Simulation summary

Q: What does DFT (PBE) give for LiCuF<sub>2</sub> [#123] (remark: doubtful)?
A: The average DOS within approximately ±0.2 eV of the Fermi level is 0.165 states/eV per atom.

Q: What does DFT (PBEsol) give for ordered Sn<sub>0.5</sub>Ge<sub>0.5</sub> [#166] (-4.5% biaxial strain in the (11-20) plane, other dimensions held)?
A: The average DOS within approximately ±0.2 eV of the Fermi level is 0.191 states/eV per atom, the average band velocity magnitude at E<sub>F</sub> is 4.787 10⁵ m/s, the ΔE vs. the undeformed cell is 48.11 meV/atom and the ⟨σ<sub>∥</sub>⟩ (tension positive) is -6.300 GPa.

Task: estimate the DFT (PBEsol) result for LaCrGe<sub>3</sub> [#194] (-3% uniaxial strain along [11-20]).
Answer: average DOS within approximately ±0.2 eV of the Fermi level 0.399 states/eV per atom, electron spin polarization in an energy window around E<sub>F</sub> -45.16 % and highest spin magnetic moment among all atomic sites 1.458 μ_B
As measured, unstrained LaCrGe3 (hexagonal BaNiO3-type, P63/mmc) has an ordered moment of 1.22 μB (for Cr, neutron diffraction).

Q: What does PBE+SOC give for ordered Sn<sub>0.5</sub>Ge<sub>0.125</sub>Si<sub>0.375</sub> [#6]?
A: The average DOS within approximately ±0.2 eV of the Fermi level is 0.075 states/eV per atom.

Q: What does AM05 give for GeSi<sub>4</sub>C<sub>4</sub>Sn [#156]?
A: The average DOS within approximately ±0.2 eV of the Fermi level is 0.129 states/eV per atom.

Q: What does rSCAN give for Fe<sub>3</sub>Co<sub>3</sub>Ga<sub>2</sub>C [#99] (at 4.5 GPa)?
A: The average DOS within approximately ±0.2 eV of the Fermi level is 0.566 states/eV per atom, the electron spin polarization in an energy window around E<sub>F</sub> is -15.80 % and the highest spin magnetic moment among all atomic sites is 2.765 μ_B.

Task: estimate the DFT (PBEsol) result for NbCoCu [#74] (+1.2% uniaxial strain along [001]).
Answer: average DOS within approximately ±0.2 eV of the Fermi level 1.294 states/eV per atom, electron spin polarization in an energy window around E<sub>F</sub> 3.97 %, highest spin magnetic moment among all atomic sites 0.145 μ_B, ΔE vs. the undeformed cell 1.097 meV/atom and uniaxial stress (tension positive) 2.263 GPa

Task: estimate the r²SCAN+SOC result for Ca<sub>4</sub>Bi<sub>2</sub>PN [#38].
Answer: average DOS within approximately ±0.2 eV of the Fermi level 0.211 states/eV per atom

Task: estimate the DFT (PBEsol) result for LaSn<sub>2</sub> [#65].
Answer: average DOS within approximately ±0.2 eV of the Fermi level 0.514 states/eV per atom

Q: What does DFT (PBEsol) give for Cd<sub>3</sub>PAs [#25]?
A: The average DOS within approximately ±0.2 eV of the Fermi level is 0.111 states/eV per atom.

Task: estimate the DFT (LDA) result for TiVSiGe [#6].
Answer: average DOS within approximately ±0.2 eV of the Fermi level 0.677 states/eV per atom and average band velocity magnitude at E<sub>F</sub> 3.293 10⁵ m/s

Q: What does DFT (PBE) give for MnVO<sub>3</sub> [#148] (at 3 GPa) (remark: doubtful)?
A: The average DOS within approximately ±0.2 eV of the Fermi level is 0.379 states/eV per atom and the electron spin polarization in an energy window around E<sub>F</sub> is -78.40 %.